Calculated properties

According to r2SCAN, MgZrP₂ (#166) has a heat of formation of -1.08 eV atom⁻¹.
According to r2SCAN, ScHf₂AlC (#123) has an average partial charge on scandium by Bader partitioning of 1.49 e, an average partial charge on hafnium by Bader partitioning of 1.23 e, an average partial charge on aluminum by Bader partitioning of -1.52 e and an average partial charge on carbon by Bader partitioning of -2.43 e.
At the r2SCAN level, Zr₂TiIr₂In₃ (#38) shows an elastic constant C44 of 55.3 GPa, an elastic constant C55 of 77.3 GPa and an elastic constant C66 of 76.0 GPa.
At the r2SCAN level, Pr₂NiGa₁₂ (#125) shows a Pr 5d contribution to N(E_F) in states per eV per Pr atom of 0.33, a Ni 3d contribution to N(E_F) in states per eV per Ni atom of 0.33, a Ga 4s contribution to N(E_F) in states per eV per Ga atom of 0.052 and a Ga 4p contribution to N(E_F) in states per eV per Ga atom of 0.15.
At the r2SCAN level, TlRhO₂ (#11) shows an E_g (r2SCAN, no SOC) of 0.18 eV.
At the r2SCAN level, BaZnSi (#194) shows a volume of 26.9 Å3/atom. Experiment gives BaZnSi (P63/mmc) a volume of 26.90 Å³/atom (diffraction).
According to r2SCAN, WNi3Pt4 (I4/mmm) has a W 5d contribution to N(E_F) in states per eV per W atom of 0.79, a Ni 3d contribution to N(E_F) in states per eV per Ni atom of 1.42 and a Pt 5d contribution to N(E_F) in states per eV per Pt atom of 0.55.
According to r2SCAN, Ti₁₁Co₄In₉ (#65) has a heat of formation of -0.28 eV atom⁻¹.
According to r2SCAN+rVV10, TlIn₂Br₃ (#11) has an average partial charge on thallium by Bader partitioning of 0.63 e, an average partial charge on indium by Bader partitioning of 0.70 e and an average partial charge on bromine by Bader partitioning of -0.68 e.
At the r2SCAN+U level, NaCaUBr₆ (#163) shows a magnitude of the Ca quadrupole coupling constant of 0.240 MHz, a frequency of the uppermost Ca NQR line of 0.051 MHz, a V_zz(Br) of -9.74 ×10²¹ V/m², a η of the EFG at Br of 0.38, a magnitude of the Br quadrupole coupling constant of 72.7 MHz and a frequency of the uppermost Br NQR line of 37.2 MHz.
According to r2SCAN, YCoCuGe₂ (#119) has an average partial charge on yttrium by Bader partitioning of 1.71 e, an average partial charge on cobalt by Bader partitioning of -0.13 e, an average partial charge on copper by Bader partitioning of -0.21 e and an average partial charge on germanium by Bader partitioning of -0.69 e.
According to r2SCAN, AgBi(CO₃)₂ (#15) has an average partial charge on silver by Bader partitioning of 0.73 e, an average partial charge on bismuth by Bader partitioning of 2.16 e, an average partial charge on carbon by Bader partitioning of 2.35 e and an average partial charge on oxygen by Bader partitioning of -1.27 e.